Formula & Space group & System & Functional & Remark & Result & measured \\
\hline
anatase hafnium dioxide & I41/amd, #141 & - & PET-OMAD-S (machine-learned potential) & - & cell volume per atom 13.8 Å³/atom & HfO2 (P21/c): volume 11.53 Å³/atom (diffraction) \\
tetragonal GaAl2 & I4/mmm, #139 & uniaxial strain ε = -1.6% along [100] & SCAN & doubtful: the k-mesh, or the interpolation on it, may be too coarse & electronic DOS in a window of about ±0.2 eV centered on the Fermi energy 0.329 states/eV per atom; average electron speed at the Fermi level 13.64 10⁵ m/s & - \\
ZnNi3O4 & R-3m & -2% biaxial strain in the (0001) plane & rigid-ion Morse (force field) & - & cell volume per atom 8.9 Å³/atom & - \\
SnO2 & P3221 & - & DFT-LDA & - & cell volume per atom 14.2 Å³/atom & SnO2 (P42/mnm): volume 11.92 Å³/atom (diffraction) \\
fcc titanium & - & - & DFT (PBEsol) & - & theoretical density 4.770 g/cc; average nearest-neighbor distance 2.867 angstrom; a 4.055 angstrom; avg. NN distance at the Ti site (12 neighbors) 2.867 angstrom & Ti (fcc, Fm-3m): a = 4.116 Å (film, nanostructure, nanocrystalline, ECR plasma sputtered on NaCl, X-ray and electron diffraction); Ti (α, hexagonal, P63/mmc): density 4.5 g/cm³ \\
tetragonal Ba2TiSnO6 & P4/mmm, #123 & uniaxial strain ε = -2.4% along [001] & DFT (r2SCAN) & - & a 5.780 angstrom; cell parameter along the c axis 3.981 angstrom; theoretical density 6.708 g/cc; average nearest-neighbor distance 2.164 angstrom; minimum distance from Ti to its nearest neighbors 1.990 angstrom; distance from titanium to the furthest atom in its first coordination sphere 1.993 angstrom & - \\
orthorhombic OsRh3B8 & Amm2, #38 & - & DFT (r2SCAN) & - & electronic DOS in a window of about ±0.4 eV centered on the Fermi energy 0.383 states/eV per atom & - \\
orthorhombic YPb2TaO6 & Pmm2, #25 & - & DFT (r2SCAN) & - & theoretical density 8.287 g/cc; average nearest-neighbor distance 2.061 angstrom; a 4.010 angstrom; unit-cell edge length b 8.063 angstrom; cell parameter along the c axis 4.835 angstrom; avg. NN distance at the Y site (6 neighbors) 2.273 angstrom & - \\
orthorhombic manganese monosulfide (MnS) & Cmc21, #36 & uniaxial strain ε = -1.5% along [100] & DFT (PBEsol) & - & a 3.762 angstrom; unit-cell edge length b 6.450 angstrom; cell parameter along the c axis 6.359 angstrom; theoretical density 3.744 g/cc; average nearest-neighbor distance 2.313 angstrom; minimum distance from S to its nearest neighbors 2.313 angstrom & unstrained MnS (α, cubic, Fm-3m): density 4 g/cm³ (298 K) \\
trigonal ZrMoSeSTe2 & P3m1, #156 & - & rev-vdW-DF2 & - & cell volume per atom 24.0 Å³/atom & - \\
cubic barium aluminum tantalate (Ba2AlTaO6) & Fm-3m, #225 & starting from the R-3 structure & MACE-MPA-0 (machine-learned potential) & - & Voigt-Reuss-Hill Poisson ratio ν_VRH 0.256; speed of sound (longitudinal, polycrystalline) 6.214 km/s; S-wave velocity of the polycrystalline material 3.560 km/s; elastic-constant Debye temperature T_D 500.3 K & - \\
6H-carborundum & P63mc, #186 & - & MEAM (force field) & - & ΔE relative to R3m -0.21 meV per atom & - \\
hexagonal CoAg & P-6m2, #187 & uniaxial strain ε = -3.6% along [11-20] & DFT (r2SCAN) & - & magnetic moment per atom 0.89 μ_B/atom & - \\
rhombohedral ZnTiCO & R3m, #160 & +1.5% (10-10) biaxial strain, out-of-plane dimension fixed & PET-OMat-S (machine-learned potential) & - & lowest zone-centre optic mode frequency (negative when imaginary) 127.5 cm-1 & - \\
rhombohedral ordered Mg0.5Zn0.5O & R3m, #160 & under biaxial strain of +1.6% in the (0001) plane & DFT (PBEsol) & - & calculated band gap E_g 1.51 eV & Mg0.5Zn0.5O (alloy): band gap 4.5 eV (film) \\
trigonal Al2Cu & P-3m1, #164 & - & r2SCAN+rVV10 & - & electronic DOS in a window of about ±0.2 eV centered on the Fermi energy 0.219 states/eV per atom; average electron speed at the Fermi level 10.85 10⁵ m/s & - \\
orthorhombic Mg14SiBi & Amm2, #38 & under biaxial strain of -1.5% in the (001) plane & DFT (PBE) & - & a 10.07 angstrom; unit-cell edge length b 6.390 angstrom; cell parameter along the c axis 11.16 angstrom; theoretical density 2.671 g/cc; average nearest-neighbor distance 3.076 angstrom; minimum distance from Mg to its nearest neighbors 2.999 angstrom & - \\
rhombohedral Ge2In2STe4 & R3m, #160 & - & rev-vdW-DF2 & - & heat of formation -0.19 eV atom⁻¹ & - \\
orthorhombic Si3Ge2Sn & Imm2, #44 & under biaxial strain of +1.2% in the (001) plane & DFT (r2SCAN) & - & distance from tin to the furthest atom in its first coordination sphere 2.600 angstrom; out-of-plane strain normal to (001) -0.895 % & - \\
molybdic oxide (MoO3) & - & 2D slab, biaxial strain ε_∥ = +2.4% & HSE06@PBE & - & calculated band gap E_g 3.63 eV & - \\
orthorhombic Mn2CoNi & Pmmm, #47 & under biaxial strain of +1.2% in the (010) plane & MEAM (force field) & - & cell volume per atom 11.6 Å³/atom & - \\
rhombohedral ordered Hf0.5Zr0.5Se2 & R-3m, #166 & under biaxial strain of +1% in the (0001) plane & DFT (PBE) & - & DOS at E_F 0.284 states/eV per atom & - \\
LiLaMo2O8 & I-4 & - & DFT (PBEsol) & - & theoretical density 4.920 g/cc; average nearest-neighbor distance 1.889 angstrom; a 5.273 angstrom; cell parameter along the c axis 11.31 angstrom; avg. NN distance at the Mo site (4 neighbors) 1.780 angstrom & - \\
hexagonal Ti2Al3C4 & P63/mmc, #194 & - & PW91 & - & electronic DOS in a window of about ±0.4 eV centered on the Fermi energy 0.164 states/eV per atom & - \\
B2 thallous bromide & - & - & DFT (PBE) & - & average electron effective mass 0.21 m0 & electron mass 0.5 m_e (cubic, polaron) \\
trigonal ordered AgGaS0.5Se1.5 & P3m1, #156 & - & PBE+D4 & - & electronic DOS in a window of about ±0.2 eV centered on the Fermi energy 0.406 states/eV per atom & - \\
TlLiTi4O8 & F-43m & - & RPBE & - & magnetic moment per atom 0.07 μ_B/atom & - \\
hexagonal manganese(II) telluride (MnTe) & P63/mmc, #194 & - & WC & doubtful & electronic DOS in a window of about ±0.2 eV centered on the Fermi energy 0.384 states/eV per atom & - \\
elpasolite Cs2LiLaCl6 & Fm-3m & - & DFT (r2SCAN) & without LO-TO splitting & highest phonon wavenumber at q = 0 (without LO–TO splitting) 275 cm-1 & - \\
orthorhombic copper(I) gallium oxide (CuGaO2) & Cmmm, #65 & starting from Cmmm polymorph 1 & DFT (PBEsol) & doubtful & electronic DOS in a window of about ±0.2 eV centered on the Fermi energy 0.249 states/eV per atom & - \\
ferrous bromide (FeBr2) & - & 2D slab, biaxial strain ε_∥ = +1% & MACE-MPA-0 (machine-learned potential) & - & ΔE vs. the undeformed cell 1.089 meV per atom; average in-plane stress (tensile positive) 0.411 N/m & - \\
monoclinic NbPtTe4 & P2/m, #10 & - & PBE+D3(BJ) & - & theoretical density 8.576 g/cc; average nearest-neighbor distance 2.734 angstrom; a 5.772 angstrom; unit-cell edge length b 3.823 angstrom; cell parameter along the c axis 7.008 angstrom; interaxial angle β in the conventional cell 91.35 deg & - \\